Compound  Space group  Case  Theory  Atomic volume [Å³ per atom]  experiment
Ag1 Au1 S1  C2/m, No. 12  -  r²SCAN+rVV10  19.9  -
Br3 Cs3 Mo5 S10  Pmn2₁, No. 31  -  r²SCAN+rVV10  27.4  -
B1 F6 Na1  P-1, No. 2  -  DFT (r2SCAN)  13.1  -
Cr2 H5 P4 Rb9  C2/m, No. 12  -  r²SCAN+rVV10  28.4  -
RbKTe  P4/nmm  -  r²SCAN+rVV10  43.2  -
Fe3 O6 Ti1  Cm, No. 8  -  r²SCAN+U  10.6  -
Hg1 Te3 Tl4  Iba2, No. 45  -  r²SCAN+rVV10  32.5  -
MnThN3  Pm-3m  -  DFT (r2SCAN)  11.1  -
MnGeP2  I-42d  -  r²SCAN+rVV10  20.4  -
Ta₃AlC₂ MAX phase  -  -  DFT (r2SCAN)  13.2  volume 13.32 Å³/atom (293 K, diffraction)
Fe9Ir7  Pm-3m  -  DFT (r2SCAN)  13.4  -
PtCu3Zn4  I4/mmm  -  DFT (r2SCAN)  12.9  -
Br1 Ga1 Se1  P2₁/c, No. 14  -  r²SCAN+rVV10  27.6  -
K1 Li1 Ni1 P2  Cmcm, No. 63  -  DFT (r2SCAN)  18.9  -
Cu1 K1 Se4 Y2  Cmcm, No. 63  -  DFT-PBE  26.0  -
As1 Na2 Pt1  Cmcm, No. 63  -  DFT (r2SCAN)  21.1  -
Ir1 Os9  R3m, No. 160  -  DFT (r2SCAN)  14.1  -
Fe2 Ir2 Mn1 Pt1  P4/mmm, No. 123  -  DFT-PBE  13.6  -
GdPt2  Fd-3m  -  DFT-PBE  19.2  volume 18.54 Å³/atom (diffraction)
Cu2 Se4 Ti1 Zn1  I-42m, No. 121  -  DFT (r2SCAN)  22.0  -
In5 Li1 S4  F-43m, No. 216  -  DFT-PBE  37.9  -
N6 Sr1  I422, No. 97  -  r²SCAN+rVV10  14.5  -
NaLuS2  R-3m  -  DFT (r2SCAN)  21.6  volume 21.69 Å³/atom (300 K, diffraction)
Gd1 Pt5  F-43m, No. 216  -  DFT (r2SCAN)  17.5  -
FeTeI  Pmn21  -  r²SCAN+rVV10  33.5  -
Ba1 O6 Ra1 Th2  Pmn2₁, No. 31  -  hybrid DFT (HSE06)  18.5  -
K3 P4 Ru4  I4/mmm, No. 139  -  DFT (r2SCAN)  24.4  -
B9 Y1  P-3m1, No. 164  no spin  DFT (r2SCAN)  8.7  -
Ga1 Mn3 Ti2  C2/m, No. 12  -  DFT (r2SCAN)  14.7  -
B1 F3 Ga2 O3  P31c, No. 159  -  DFT (r2SCAN)  9.5  -
Br1 H1 O1 Sr1  C2/m, No. 12  -  DFT (r2SCAN)  20.8  -
Si3 Ta5 U1  Fmmm, No. 69  -  DFT-PBE  17.1  -